First-principles data

PrSn2 (space group Cmmm), (100) surface, 4.5 Å film by SOGGA => electron work function 3.19 eV
Ni5Cu2Au2 (space group Immm) by MACE-MPA-0 (machine-learned potential) => volume per atom 12.7 Å³/atom
D022 VAl3 (space group I4/mmm), Sn substituting for Al (site 2 of 2), 1 in 27 by PBEsol+DMFT => maximum long-time d-shell magnetic moment in the paramagnetic phase 0.157 μB, maximum equal-time d-shell moment 1.859 μB
In3PAs2 (space group Pm) by HSE06 => calculated largest gap near EF 0.688 eV, calculated E_LUMO − E_HOMO 0.688 eV; vs measured: In3PAs2 (alloy, F-43m): band gap = 0.7 eV (0 K, transmission edge and photoluminescence)
Ti-Pd compound Ti5Pd (space group P4/mmm), (110) surface plane, slab thickness = 8.2 Å by r2SCAN => specific surface energy 1.82 J m-2
TiNiAl6 (space group C2/m), (010) surface, 9.8 Å film by r2SCAN (remark: doubtful: it includes the strain energy of another functional's geometry) => specific surface energy 1.45 J m-2
ScInGe2O7 (space group C2), Y substitutional on Sc (Y_Sc), 1 in every 4 substituted by r2SCAN => energy of substitution -0.43 eV
Pt-Ag compound Pt4Ag (space group I4/m), (110) surface plane, slab thickness = 13.3 Å by HISS+SOC => calculated energy band gap 0.00 eV
Hf2Zr2TaS10 (space group P-3m1), neutral H interstitial, 45-atom cell by HSEsol => electronic density of states near the Fermi level (within about 0.4 eV) 0.256 states/eV per atom
NpPd2Ge2 (neptunium palladium germanide) (space group I4/mmm), (100) surface plane, slab thickness = 4.1 Å by HSE06 => electronic density of states near the Fermi level (within about 0.2 eV) 0.534 states/eV per atom, near-EF spin polarization 9.83 %
Sb3Se2 (space group C2/m) by PBEsol => electronic density of states near the Fermi level (within about 0.4 eV) 0.421 states/eV per atom
Li2PbGeS2Se2 (space group P2) by PBEsol => ΔEf -0.78 eV per atom
La8SiGe7 (space group Cm) by vdW-DF-C09 (remark: doubtful: it includes the strain energy of another functional's geometry) => formation energy referenced to the Cmcm phases of LaGe and LaSi 2.551 meV per atom
Cu5P2 (space group Ibam), (110) surface, 10.2 Å film by r2SCAN+D3(BJ)-ATM => electron work function 4.91 eV
MnFe2Co2 (space group P3m1), Al substituting for Co (site 4 of 4), 6.25% Al by PBEsol (remark: doubtful) => electronic density of states near the Fermi level (within about 0.4 eV) 1.296 states/eV per atom, near-EF spin polarization 3.08 %
Nb-Fe-Pd compound NbFe4Pd (space group F-43m) by PBEsol => electronic density of states near the Fermi level (within about 0.4 eV) 0.995 states/eV per atom, near-EF spin polarization -10.25 %, max. atomic spin moment ms 1.683 μB
YOBr (yttrium oxide bromide) (space group P4/nmm) by HSE06 => lowest photon energy hν with α ≥ 10 μm⁻¹ 6.455 eV, R at 589 nm 11.93 %, optical constant n at 589 nm 2.055, absorption index k at 589 nm 0.000, optical constant n at 193 nm 2.962, absorption index k at 193 nm 0.129
BaTaRuAs2 (barium tantalum ruthenium arsenide) (space group I-4m2) by BEEF-vdW => electronic density of states near the Fermi level (within about 0.4 eV) 0.545 states/eV per atom
MnTe2 (manganese ditelluride) (space group Pa-3), (001) surface plane, slab thickness = 6.3 Å by BLYP (remark: doubtful: it includes the strain energy of another functional's geometry) => specific surface energy -0.37 J m-2
Pt6Zn8Al (space group R-3), (0001) surface, 10.3 Å film by r2SCAN => electron work function 4.29 eV
Mg2Si (dimagnesium silicide) (space group Fm-3m), Se substitutional on Si (Se_Si), 1 in every 16 substituted by SCAN (remark: doubtful: it includes the strain energy of another functional's geometry) => energy of substitution -0.87 eV
triclinic CaGe2O5, Ba substitutional on Ca (Ba_Ca), 1 in every 4 substituted by SCAN+rVV10 (remark: doubtful: it includes the strain energy of another functional's geometry) => energy of substitution 1.14 eV
Sr-Ca compound Sr5Ca2 (space group C2/m), (010) surface plane, slab thickness = 8.7 Å by PBEsol => electronic density of states near the Fermi level (within about 0.2 eV) 1.255 states/eV per atom
TiVN (space group P3m1), neutral Ti vacancy, 27-atom cell, from the pure elements by HSE06 (remark: doubtful: it includes the strain energy of another functional's geometry) => ΔEf 4.21 eV
Th-Pt-In compound ThPtIn (space group P-62m), (10-10) surface plane, slab thickness = 6.5 Å by HSE06 => calculated energy band gap 0.00 eV
Zr-Rh-Al-Ga compound Zr2Rh12AlGa (space group I4/mmm) by PET-OMAD-S (machine-learned potential) => K0 222 GPa
FeCr2Se4 (iron chromium selenide) (space group C2/m) by OFR2 => calculated energy band gap 0.00 eV
Cu2HgSiS3Se (space group Cm), (010) surface, 7.8 Å film by MS0 => VBM depth below vacuum 5.74 eV
SiC3N4 (space group Pm) by vdW-DF3-opt1 => conduction-band effective mass 0.76 m_e
Ca2Cu4ZnGe3 (space group P-4m2), neutral Cu vacancy (site 2 of 3), 30-atom cell by HSE06 => electronic density of states near the Fermi level (within about 0.4 eV) 0.338 states/eV per atom
Al7P4As3 (space group Cm), neutral Al-site vacancy (V_Al) (site 4 of 7), 42-atom supercell, referenced to the pure elements by PBEsol (remark: doubtful) => ΔEf 5.16 eV
Ta-Ru-Fe-Al compound TaRuFeAl (space group F-43m) by r2SCAN+rVV10 => conduction-band effective mass 0.24 m_e